Simulation summary

ScSbTe (space group P4/nmm, no. 129) / HSE06 / volume: 26.9 Å^3/atom
B7N5Sb2 (space group I-4m2) / r²SCAN / formation enthalpy: -0.17 eV/atom
Ba2HfPdO6 (space group Fm-3m) / PBEsol (remark: doubtful) / orientationally averaged electronic relative permittivity εr,∞: 6.981 / orientationally averaged refractive index in the long-wavelength limit: 2.642
ordered Ga0.5Al0.5Se (space group Pnma, no. 62) / r²SCAN / formation enthalpy: -0.71 eV/atom
Zr2S2SeTe (space group P3m1) / LDA / formation enthalpy: -1.39 eV/atom
Hf2Ti3Mn (space group R-3m, no. 166) / MACE-MPA-0 (machine-learned potential) (remark: without LO-TO splitting) / top zone-centre optical mode: 262 cm⁻¹
PrMn2Si2 (space group I4/mmm) / PBEsol / density of states N(E) averaged over approximately EF ± 0.4 eV: 1.637 states/eV per atom / spin polarization near EF: 53.19 % / maximum local spin moment: 1.687 μB
FeCo2AlC (space group P4/mmm, no. 123) / r²SCAN / formation enthalpy: -0.08 eV/atom
Li3NbSeTe3 (space group R3m, no. 160) / PBEsol (remark: without LO-TO splitting) / top zone-centre optical mode: 311 cm⁻¹
Sr6SeTe3S2 (space group C2, no. 5) / PBEsol / ⟨d⟩ from the Sr site to its 6 NNs: 3.171 Å
NaAg2AuS2 (space group C2/m, no. 12) / PBEsol (remark: doubtful: it relaxed to a cell whose proportions differ from the given one's by over 8%) / ω_max(Γ) of the simulation cell: 356.4 cm⁻¹
VRu2Zn (space group P4/mmm, no. 123), uniaxial strain ∥ [110]: -1.5% / MS-B86bl / volume: 13.3 Å^3/atom
ZrAl2Si (space group I-4m2) / PBEsol / in-plane ρ0 × λ (⊥ c): 27.86 10⁻¹⁶ Ω m² / c-axis resistivity scaling figure of merit (ρ0λ): 41.93 10⁻¹⁶ Ω m²
FePd2Cu (space group P4/mmm, no. 123), uniaxial strain ∥ [001]: -1.5% / PBEsol / magnetic moment: 0.88 Bohr magnetons per atom
InBPSb (space group R3m, no. 160) / HISS / calculated Eg: 0.00 eV
Ba2NaIn (space group Fm-3m, no. 225) / PET-OMAD-S (machine-learned potential) / minimum optical phonon frequency ω_min at the Γ point (imaginary modes negative): 60.26 cm⁻¹
HRhS2 (space group Pmn2_1, no. 31) / r2SCAN+rVV10 / hole eff. mass (directional harmonic avg.): 0.884 m_e
hexagonal tungsten disilicide (space group P6_222, no. 180) / optB88-vdW / minimum optical phonon frequency ω_min at the Γ point (imaginary modes negative): 137.7 cm⁻¹
HfRe (space group Pm-3m, no. 221) / vdW-DF3-opt2 / density of states N(E) averaged over approximately EF ± 0.2 eV: 0.707 states/eV per atom / average Fermi velocity: 6.983 10⁵ m/s / isotropic shear modulus μ (Hill approximation): 84.40 GPa / Young's modulus (Voigt–Reuss–Hill average): 224.1 GPa / elastic stiffness c11: 339.4 GPa / elastic stiffness c12: 155.7 GPa
LiNbO3-type lithium tantalate, at 5 GPa / PBEsol / minimum optical phonon frequency ω_min at the Γ point (imaginary modes negative): 144.1 cm⁻¹ / orientation-averaged phonon thermal conductivity at 300 K: 8.127 W m⁻¹ K⁻¹ / κL perpendicular to c at 300 K: 7.261 W m⁻¹ K⁻¹ / c-axis phonon thermal conductivity κph at T = 300 K: 9.859 W m⁻¹ K⁻¹ / average lattice thermal conductivity of the isotopically pure crystal at 300 K: 8.144 W m⁻¹ K⁻¹ [experiment: LiTaO3 (R3c) at ambient pressure: thermal conductivity 4.4 W/(m K) (298 K); LiTaO3 (trigonal, R3c) at ambient pressure: thermal conductivity 4.4 W/(m K)]
HgCN2 (mercury(II) cyanamide) (space group P2_1/c, no. 14), uniaxial strain ∥ [001]: +1.2% / rVV10 / minimum optical phonon frequency ω_min at the Γ point (imaginary modes negative): 32.24 cm⁻¹
HfCl2I2 (space group P2/c) / rVV10 / volume: 34.2 Å^3/atom
rock salt lithium hydride / PBEsol / volume: 7.8 Å^3/atom [experiment: volume 8.16 Å³/atom (diffraction)]
CaCd2As2 (space group P-3m1, no. 164) / evGW0@r2SCAN / calculated Eg: 0.97 eV
Ta2Nb2CN (space group P-3m1), on the lattice of Ta2Mo2CN / vdW-DF3-opt1 / calculated Eg: 0.00 eV
SrAlGaPo4 (space group I222, no. 23) / r²SCAN / formation enthalpy: -0.70 eV/atom
MnFeB2 (space group Imm2, no. 44) / MACE-MPA-0 (machine-learned potential) / formation enthalpy: -0.21 eV/atom
BeZnSeTe (space group Pmm2), +1.2% uniaxial strain along [001] / WC / calculated minimum vertical band gap: 1.334 eV
alpha-tantalum hemicarbide, (11-20) in-plane biaxial strain of +0.8% / PBEsol (remark: without LO-TO splitting) / top zone-centre optical mode: 667 cm⁻¹
HfSnSSe3 (space group P3m1, no. 156), at 1 GPa / r2SCAN+D3(BJ) / volume: 24.1 Å^3/atom
Ga3AlSbAs3 (space group Pmm2, no. 25) / GFN1-xTB (tight binding) / minimum optical phonon frequency ω_min at the Γ point (imaginary modes negative): 18.95 cm⁻¹
Ti2FeIr2PtAl2 (space group P-4m2, no. 115) / LAK / density of states N(E) averaged over approximately EF ± 0.2 eV: 0.299 states/eV per atom / spin polarization near EF: 39.68 % / maximum local spin moment: 1.832 μB